Calculated properties

Calculations on Sn2Cu2Sr in C2/m, #12 ([001] axis strained uniaxially by +1%) with DFT-r2SCAN yield a lattice constant a of 11.24 Å, a b-axis lattice constant of 4.307 Å, a c of 4.883 Å, a calculated density of 6.687 g/cm³, an average nearest-neighbor distance of 2.718 Å and a minimum first-shell distance around Sr of 3.187 Å. Experiment gives Sn2Cu2Sr (C2/m) a = 11.197, b = 4.322, c = 4.859 Å (single crystal, diffraction, on the paper's own axes).
With DFT-r2SCAN, we obtain for BiFeLa3 in R3m, #160 (+2% isotropic strain within the (0001) plane) a lattice constant a of 7.576 Å, a c of 9.106 Å, a calculated density of 7.500 g/cm³, an average nearest-neighbor distance of 2.739 Å, a minimum first-shell distance around Bi of 3.723 Å and a strain component in the direction normal to (0001) of -1.141 %.
With DFT-r2SCAN, we obtain for ordered Cs0.5Rb0.5I in P-6m2, #187 a lattice constant a of 5.194 Å, a c of 9.351 Å, a calculated density of 3.589 g/cm³, an average nearest-neighbor distance of 3.773 Å and an avg. distance from I to its 6 NNs of 3.803 Å.
With DFT-r2SCAN, we obtain for BiCs2OF5 in I4mm, #107 (remark: doubtful: two programs disagree under PBEsol) a lattice constant a of 6.504 Å and a c of 9.610 Å.
With DFT-r2SCAN, we obtain for Ca2SnTe3 in Immm a lattice constant a of 4.519 Å, a b-axis lattice constant of 6.385 Å, a c of 13.62 Å, a calculated density of 4.917 g/cm³, an average nearest-neighbor distance of 3.193 Å and a minimum first-shell distance around Sn of 3.192 Å.
With HSE06+D3, we obtain for GaCl2I in P-1, #2 (at 0.5 gigapascals) a lattice constant a of 6.667 Å, a b-axis lattice constant of 6.762 Å, a c of 7.338 Å, a calculated density of 3.450 g/cm³, an average nearest-neighbor distance of 2.253 Å and a minimum first-shell distance around Ga of 2.128 Å.
Calculations on Ni3S in Cmcm with DFT-r2SCAN yield a lattice constant a of 6.667 Å, a b-axis lattice constant of 4.940 Å, a c of 5.657 Å, a calculated density of 7.421 g/cm³, an average nearest-neighbor distance of 2.143 Å and a minimum first-shell distance around Ni of 2.128 Å.
With rVV10, we obtain for ordered SnS0.75Se0.75Te0.5 in P3m1, #156 a lattice constant a of 3.921 Å, a c of 24.31 Å, a calculated density of 5.454 g/cm³ and an average nearest-neighbor distance of 2.769 Å.